Calculated properties

| Formula | Space group | System | Method | Remark | Result | lab value |
|---|---|---|---|---|---|---|
| HfReS2Se2 | P-6m2 | - | MS2 | - | DOS within ~0.2 eV of E_F 0.394 states/eV per atom | - |
| orthorhombic GdScO3 | - | - | DFT-r2SCAN | - | electron effective mass 2.18 m₀ | - |
| NiI2 | - | sheet | PW91+U | - | largest on-site spin moment 1.578 Bohr magnetons | - |
| Pb3CrO4F | I4/mcm | - | DFT-r2SCAN | - | net magnetic moment μ 0.00 μ_B/atom | - |
| NbSi4C3Ge2 | P3m1 | P = 6 GPa | DFT-PBEsol | - | calculated E_gap 0.00 eV | - |
| Sr2ZrRuO6 | P4/mmm | at 10 GPa | DFT-r2SCAN | - | net magnetic moment μ 0.20 μ_B/atom | - |
| MnSe | R-3m | (0001) plane strained biaxially by +0.75% | DFT-PBEsol | - | net magnetic moment μ 0.00 μ_B/atom | - |
| Zr4SSe7 | - | ultrathin sheet, in-plane strain: -1.5%, biaxial | DFT-PBE | - | strain energy 4.751 meV per atom; mean normal membrane stress (tension positive) -1.266 N/m | - |
| Li2TaNbO6 | R-3 | (0001) plane strained biaxially by -2.4% | DFT-PBE | - | calculated direct band gap 3.107 eV | - |
| Cd2CrO4 | I4/mmm | - | TPSS | - | calculated E_gap 0.00 eV | - |
| hcp Cu | P63/mmc | +3% uniaxial strain along [11-20], other dimensions held | MACE-MPA-0 (machine-learned potential) | without LO-TO splitting | highest-frequency Γ mode without LO–TO splitting 226 cm⁻¹ | - |
| CdI2-type MgI2 | - | (0001) biaxial strain, ε_∥ = +2%, ε_⊥ = 0 | CHGNet 0.3.0+D3(BJ) (machine-learned potential) | - | strain energy 3.222 meV per atom; half-trace of the in-plane stress tensor (compression negative) 0.780 GPa | - |
| Fe6PtNi | P4/mmm | - | MACE-MPA-0 (machine-learned potential) | - | Hill-averaged shear modulus G_H 63.87 GPa; VRH-averaged elastic modulus E 173.1 GPa; elastic stiffness coefficient c11 319.3 GPa; elastic stiffness coefficient c12 83.55 GPa; elastic stiffness coefficient c13 191.0 GPa; elastic stiffness coefficient c33 225.7 GPa | - |
| LaIr3 | R-3m | P = 8 GPa | vdW-DF-cx | - | calculated E_gap 0.00 eV | LaIr3 (R-3m) at ambient pressure: band gap 0 eV (a metal, no gap) |
| Mn3GaN | Pm-3m | - | PET-OMat-S (machine-learned potential) | - | lowest optical phonon frequency at Γ (imaginary shown as negative) 148.1 cm⁻¹ | - |
| trigonal Te | P3221 | +2.4% axial strain in the [0001] direction | PBE+D3(BJ) | - | lowest optical phonon frequency at Γ (imaginary shown as negative) 78.43 cm⁻¹ | - |
| Th2AsO2I | P4mm | - | HSE03 | - | calculated E_gap 0.60 eV | - |
| filled skutterudite LaOs4Sb12 | - | - | DFT-PBE | - | mass density 9.360 g cm⁻³; average nearest-neighbour interatomic distance 2.704 Å; cell length a 9.427 Å; average La-site bond length (12 nearest neighbors) 3.528 Å | a = 9.303 Å (X-ray diffraction) |
| Ca2In2O5 | Pmm2 | - | DFT-PBEsol | - | average volume per atom 15.4 Å3/atom | - |
| GaAl3O6 | R3 | +4.5% uniaxial strain along [0001] | DFT-PBEsol | - | strain energy 20.37 meV per atom; σ_uniaxial (tensile > 0) 16.79 GPa | - |
| V2SnGe | Pmmm | - | DFT-r2SCAN | - | calculated E_gap 0.00 eV | - |
| HfWNb2O8 | Cmm2 | - | DFT-HSE06 | - | calculated E_gap 0.00 eV | - |
| L10 FeNi | P4/mmm | - | PW91 | - | DOS within ~0.2 eV of E_F 0.617 states/eV per atom; mean Fermi velocity ⟨v_F⟩ 4.671 10⁵ m/s; spin polarisation of the electronic states near the Fermi level -30.52 %; largest on-site spin moment 2.582 Bohr magnetons | Fe0.5Ni0.5 (alloy, Fm-3m): ordered moment 2.54 μB (single crystal, for Fe, 300 K, disordered, neutron scattering) |
| Ga3PAsSb | Imm2 | - | DFT-r2SCAN | without LO-TO splitting | highest-frequency Γ mode without LO–TO splitting 339 cm⁻¹ | - |
| Ga3AlPAs3 | R3m | (0001) plane strained biaxially by +1% | GFN1-xTB (tight binding) | - | strain energy 1.806 meV per atom; half-trace of the in-plane stress tensor (compression negative) 1.241 GPa | - |
| InAlAsSb | R3m | - | DFT-r2SCAN | - | calculated direct band gap 0.276 eV | - |
| NaNbO3 | Pm | - | SCAN | - | calculated direct band gap 3.363 eV | NaNbO3 (Pbcm): smallest direct gap 4.45 eV (295 K, spectroscopic ellipsometry) |
| Sc2InAlO6 | R3 | - | DFT-PBEsol | - | average volume per atom 11.0 Å3/atom | - |
| Cd3Hg3S5Se | P3m1 | -2% biaxial strain in the (0001) plane | DFT-r2SCAN | - | calculated direct band gap 0.317 eV | - |
| CoRuNi2Ge4 | Pm | uniaxial strain ∥ [010]: +2.4%, transverse dimensions constant | DFT-PBEsol | - | average nearest-neighbour interatomic distance 2.369 Å; minimum first-shell distance around Co 2.375 Å; largest Co–ligand distance in the first coordination shell 2.561 Å | - |
| NbZr3O8 | P-4m2 | P = 1.5 GPa | DFT-PBEsol | - | calculated E_gap 0.00 eV | - |
| CdPtInPb | F-43m | - | PBE+SOC | - | DOS within ~0.2 eV of E_F 0.541 states/eV per atom; mean Fermi velocity ⟨v_F⟩ 8.309 10⁵ m/s | - |